Calculated properties

formula	symmetry	system	method	remark	result	measured
ScGaN<sub>2</sub>	Amm2	-	DFT-PBEsol	-	volume 10.4 Å³/atom	-
HfSn<sub>2</sub>GeO<sub>8</sub>	Cmm2	-	HSEsol	-	calculated smallest direct gap 3.569 eV	-
BTaO<sub>4</sub>	F-43m	-	DFT (LDA)	-	energy of formation -2.82 eV/atom	-
In<sub>2</sub>SSe<sub>2</sub>	Imm2	-	DFT-PBEsol	-	mean electron mass 0.11 m_e	-
CaPtCu<sub>2</sub>	R3m	-	DFT-r2SCAN	-	volume 19.0 Å³/atom	-
CaYRh2	Fm-3m	-	DFT-HSE06	-	density of states within about 0.2 eV of the Fermi level 0.293 states/eV per atom; mean Fermi velocity 9.133 10⁵ m/s	-
wurtzite HgS	-	-	rev-vdW-DF2	-	energy relative to the zinc blende structure 3.55 meV/atom	-
O3-lithium cobalt dioxide	-	+3.6% [1-100] uniaxial strain	DFT-r2SCAN	-	mean transverse strain -0.753 %	-
Ba<sub>6</sub>InGaO<sub>10</sub>	I-42m	-	DFT-PBEsol	-	density of states within about 0.4 eV of the Fermi level 1.051 states/eV per atom	-
Tl2BiOF5	I4mm	on the lattice of Cs2BiOF5	DFT-PBEsol	-	lowest optical phonon at the zone centre (negative if imaginary) -54.09 cm⁻¹	-
CuAu-type InCuS<sub>2</sub>	-	-	optB88-vdW	-	elastic Debye temperature 267.4 K	InCuS2 (I-42d): Debye temperature 273 K (calorimetric, low-temperature heat capacity)
Ru<sub>2</sub>CuNi	P4mm	-	DFT (LDA)	doubtful: it includes the strain energy of another functional's geometry	energy of formation 0.16 eV/atom	-